First-principles data

We ran HSE06 on monoclinic ordered GaTa0.5Nb0.5O4 (space group Cm, No. 8) and found that its theoretical energy gap is 5.25 eV.

We ran PBEsol+D3(BJ) on tetragonal AgAlTe2 (space group I-42d, No. 122) (at 4 GPa) and found that its theoretical energy gap is 1.34 eV. Measurements on AgAlTe2 (I-42d) at ambient pressure find a band gap of 2.27 eV (300 K, room-temperature measurement quoted from Tell et al.).

We ran B3LYP on tetragonal Ag2ZnGeSe4 (space group I-42m, No. 121) and found that its theoretical energy gap is 1.05 eV.

We ran M06-HF on alpha-AgGaO2 (space group R-3m, No. 166) and found that its theoretical energy gap is 10.02 eV. Experiment gives AgGaO2 (R-3m) a band gap of 2.38 eV (α, delafossite).

When Y2ScInN4 (space group Cmmm) (at 7.5 GPa) is calculated with HSE06, the theoretical energy gap is 1.89 eV.

We ran HSE06 on trigonal Ta2Nb2CN (space group P-3m1, No. 164) and found that its theoretical energy gap is 0.00 eV.

We ran MN15 on orthorhombic InAl2NP2 (space group Imm2, No. 44) (at 2 GPa) and found that its theoretical energy gap is 3.25 eV.

We ran WC on orthorhombic BaZnO2 (space group Cmcm, No. 63) (-1% biaxial strain in the (001) plane) and found that its theoretical energy gap is 2.43 eV.

We ran DD-r2SCANH on cubic MgTiRhAl (space group F-43m, No. 216) and found that its theoretical energy gap is 1.04 eV.

When orthorhombic Cs2KNaOI2 (space group Immm, No. 71) (-1.2% biaxial strain in the (001) plane) is calculated with N12, the theoretical energy gap is 1.67 eV.

We ran HSE06 on rhombohedral ZnLaLuSiO6 (space group R3, No. 146) and found that its theoretical energy gap is 6.20 eV.

We ran HSEsol on tetragonal ordered Cs0.5Na0.5InSi (space group P4mm, No. 99) and found that its theoretical energy gap is 0.00 eV.

We ran PBEsol on tetragonal MgAg2Cu (space group I4/mmm, No. 139) (-2.4% biaxial strain in the (110) plane) and found that its theoretical energy gap is 0.00 eV.

When cubic TiRuCoGa (space group F-43m, No. 216) is calculated with HISS (remark: doubtful), the theoretical energy gap is 0.76 eV.

When cubic Cs2NaRhF6 (space group Fm-3m, No. 225) (+1.5% biaxial strain in the (001) plane) is calculated with PBEsol+DMFT, the theoretical energy gap is 2.73 eV.

We ran HSE06 on orthorhombic KVBrCl5 (space group Imm2, No. 44) and found that its theoretical energy gap is 1.52 eV.

We ran r2SCAN+SOC on orthorhombic ordered SrZn2In0.5Ga0.5Ge (space group Amm2, No. 38) (on the lattice of Sr2Zn4AlGaGe2) and found that its theoretical energy gap is 0.00 eV.

When trigonal AcHgO6I (space group P312, No. 149) (+2% biaxial strain in the (10-10) plane) is calculated with DD-RSH-CAM, the theoretical energy gap is 4.62 eV.

We ran HSE12s on CdAgCl3 (space group P-31m) (remark: doubtful: it relaxed to a cell whose proportions differ from the given one's by over 8%) and found that its theoretical energy gap is 4.01 eV.

When tetragonal HfTe4 (space group P4/mcc, No. 124) is calculated with HSEsol, the theoretical energy gap is 0.00 eV.

When cubic TaMo (space group Fd-3m, No. 227) is calculated with PBEsol+DMFT, the theoretical energy gap is 0.00 eV.

When tetragonal Sc2HfWO (space group P4/mmm, No. 123) is calculated with r²SCAN, the theoretical energy gap is 0.00 eV.

When monoclinic SnBr2 (space group C2/m, No. 12) (+1.5% uniaxial strain along [100], other dimensions held) is calculated with HSE06, the theoretical energy gap is 2.54 eV. When unstrained SnBr2 (Pnma) is measured, the band gap is 3.4 eV (powder, 300 K, diffuse reflectance).

We ran TASK on LaVO4 (space group I41/a) (started as I41/a) and found that its theoretical energy gap is 3.84 eV. In the lab, LaVO4 (monoclinic monazite, P21/c) shows a band gap of 3.5 eV (powder).

We ran revTPSS on rhombohedral TiRh3 (space group R-3m, No. 166) and found that its theoretical energy gap is 0.00 eV. As measured, TiRh3 (Pm-3m) has a band gap of 0 eV (a metal, no gap).

We ran HISS+SOC on cubic Ba4As (space group Pm-3m, No. 221) and found that its theoretical energy gap is 0.00 eV.

When triclinic BaBO3 (space group P1, No. 1) (at 4.5 GPa) is calculated with GW (G₀W₀@HSE06), the theoretical energy gap is 6.03 eV.

When rhombohedral ordered Mg0.6Hg0.4Se (space group R3m, No. 160) (on the lattice of Cd3Hg2Se5) is calculated with GW (G₀W₀@r2SCAN), the theoretical energy gap is 1.21 eV.

When rhombohedral In5NP4 (space group R3m, No. 160) is calculated with r2SCAN+SOC, the theoretical energy gap is 0.00 eV.

We ran HSE06 on monoclinic Ca3CoC4 (space group C2/m, No. 12) and found that its theoretical energy gap is 0.00 eV.

We ran HSE03 on monoclinic AgInS2O8 (space group C2/m, No. 12) and found that its theoretical energy gap is 4.21 eV.

We ran r²SCAN on triclinic Ag2HgBr2I2 (space group P1, No. 1) and found that its theoretical energy gap is 1.58 eV.